Computed values

| crystal | symmetry | case | method | remark | result | measured |
|---|---|---|---|---|---|---|
| Mn3Ni2 | P4/mmm | (101) surface, 10.8 Å film | PBEsol | doubtful | magnetic moment 1.84 Bohr magnetons per atom | - |
| Mn2CrCGe | I4/mcm, #140 | (100)-oriented surface, 5.2 Å thick film | HSE03 | - | density of states within about 0.2 eV of the Fermi energy 0.282 states/eV per atom; spin polarization P close to the Fermi level -34.02 %; largest local spin magnetic moment μ_spin 3.152 μB | - |
| USbAsO6 | Cm | sheet, 1 layer | rVV10 | - | cleavage energy 0.62 J m⁻² | - |
| KGeTe3 | P-1 | (001) surface, 13.0 Å film | LDA | doubtful: it includes the strain energy of another functional's geometry | γ_surf 0.27 J m⁻² | - |
| SrPd4Si4 (strontium palladium silicide) | I4/m, #87 | - | r2SCAN | - | calculated bandgap energy 0.00 eV | - |
| Hf4SSeTe6 | Pm, #6 | - | SevenNet-0+D3(BJ) (machine-learned potential) | - | formation energy per atom -0.93 eV atom⁻¹ | - |
| intermetallic MgPtAl5 | P4/mmm, #123 | Va_Al^{0} defect (12-fold site), supercell size: 28 atoms, reference: pure elements | PBEsol | doubtful | formation energy E_f 1.49 eV | - |
| Mg3V2O8 (magnesium vanadium oxide) | Cmce, #64 | Sb_Mg defect (site 2 of 2), on 1 of 6 sublattice sites | r2SCAN | - | substitution energy E_sub 6.23 eV | - |
| ordered NbAs0.5P0.5 | Pc, #7 | - | PBEsol | - | lattice parameter a 4.782 Å; lattice parameter b 9.553 Å; unit-cell parameter c 6.207 Å | - |
| intermetallic Pd7Au2 | C2/m, #12 | - | r2SCAN | - | elastic-constant Debye temperature TD 237.6 K | - |
| Cd5HgSe3Te3 | P3m1 | neutral Te vacancy (site 3 of 3), 36-atom cell | HSE06 | - | mean outward relaxation of the nearest neighbours around the defect -0.545 Å; maximum change in position of a host atom 0.930 Å | - |
| intermetallic LaSc3Zn4 | P4/mmm, #123 | Va_Sc^{0} defect (site 2 of 3), supercell size: 32 atoms, reference: pure elements | r2SCAN | - | formation energy E_f 1.56 eV | - |
| NiTa2S6 (nickel tantalum sulfide) | C2/m, #12 | nanosheet, 2L | r²SCAN+rVV10 | - | density of states within about 0.2 eV of the Fermi energy 0.129 states/eV per atom | - |
| intermetallic Y4CuZn2Ga | R-3m, #166 | (11-20)-oriented surface, 4.9 Å thick film | PBEsol | - | workfunction 3.37 eV | - |
| Th3N4 (thorium nitride) | R-3m, #166 | - | DSH | - | calculated largest energy gap near the Fermi level 2.609 eV; calculated energy gap between occupied and unoccupied states 2.609 eV | band gap 1.7 eV |
| PtCu3 | Fmmm | - | r2SCAN | - | density of states within about 0.4 eV of the Fermi energy 0.364 states/eV per atom; shear modulus (VRH average) 56.73 GPa; Young's modulus (Voigt–Reuss–Hill average) 154.7 GPa; Poisson's ratio (Hill) 0.364; polycrystalline P-wave velocity 4.551 km/s; polycrystalline shear wave velocity 2.107 km/s | - |